SevenNet-l3i5 (machine-learned potential) run on Ge₂STe in Cm, #8 (remark: doubtful: it relaxed to a cell whose proportions differ from the given one's by over 8%; without LO-TO splitting) finished: ω_max(Γ) = 213 cm^-1
rVV10 run on rhombohedral bismuth selenide, -3% uniaxial strain along [0001] (remark: without LO-TO splitting) finished: ω_max(Γ) = 168 cm^-1 [experiment: unstrained Bi2Se3 (R-3m): highest zone-centre phonon = 173 cm⁻¹ (Raman)]
DFT (r2SCAN) run on anatase titanium dioxide, +1% uniaxial strain along [110] (remark: without LO-TO splitting) finished: ω_max(Γ) = 635 cm^-1 [experiment: unstrained TiO2 (anatase, I41/amd): highest zone-centre phonon = 639 cm⁻¹ (powder, Raman)]
PET-MAD-S 1.6 (machine-learned potential) run on Cd₂SeTe in R3m, #160 (remark: without LO-TO splitting) finished: ω_max(Γ) = 185 cm^-1
PET-OMat-S (machine-learned potential) run on Al₂In in C2/m, #12 (remark: without LO-TO splitting) finished: ω_max(Γ) = 259 cm^-1
DFT-PBEsol run on La₃YO in Pm-3m, #221, at 0.5 GPa (remark: without LO-TO splitting) finished: ω_max(Γ) = 298 cm^-1
DFT-PBEsol run on AlB2-type titanium diboride in P6/mmm, #191, -2.25% uniaxial strain along [11-20] (remark: without LO-TO splitting) finished: ω_max(Γ) = 967 cm^-1
hybrid DFT (HSE06) run on NaLiBe2Sb2 in P-3m1, +2.4% uniaxial strain along [11-20] (remark: without LO-TO splitting) finished: ω_max(Γ) = 490 cm^-1
HSE06+D3 run on ScSeF in C2/m, #12, +1.5% biaxial strain in the (001) plane (remark: without LO-TO splitting) finished: ω_max(Γ) = 377 cm^-1
hybrid DFT (HSE06) run on AuInSn₂ in P4/mmm, #123 (remark: without LO-TO splitting) finished: ω_max(Γ) = 106 cm^-1
hybrid DFT (HSE06) run on LiRh₂NiC in P4/mmm, #123, on the lattice of MgRh2NiC (remark: without LO-TO splitting) finished: ω_max(Γ) = 635 cm^-1
DFT-PBEsol run on HfHgTe₂ in P3m1, #156 (remark: without LO-TO splitting) finished: ω_max(Γ) = 184 cm^-1
DFT (r2SCAN) run on In₃AlAs₂Sb₂ in Pmm2, #25, +2% uniaxial strain along [010] (remark: without LO-TO splitting) finished: ω_max(Γ) = 319 cm^-1
DFT-PBEsol run on ZrTiGe2Si2 in C2 (remark: without LO-TO splitting) finished: ω_max(Γ) = 379 cm^-1
DFT (r2SCAN) run on HfZrTi₂Ni₄Ge₄ in Pm, #6, +2.25% shear strain between [010] and [001] (remark: without LO-TO splitting) finished: ω_max(Γ) = 294 cm^-1
SevenNet-l3i5 (machine-learned potential) run on Ni₂PdIn in P4/mmm, #123, on the lattice of Ni2AuIn (remark: without LO-TO splitting) finished: ω_max(Γ) = 220 cm^-1